Computed values

We ran r²SCAN on intermetallic Tl5Sn3 in #123 and found that its ρ is 9.689 g/cm³, its mean nearest-neighbour distance is 3.328 Å, its cell length a is 3.328 Å, its lattice constant c is 21.33 Å and its avg. NN distance at the Tl site (12 neighbors) is 3.507 Å.
When CO2-III in #64 (+2.25% biaxial strain in the (010) plane) is calculated with HSE06+D3, the mean atomic volume is 15.6 Å³ per atom. Measurements on unstrained CO2 (Pa-3) find a volume of 14.82 Å³/atom (150 K, diffraction).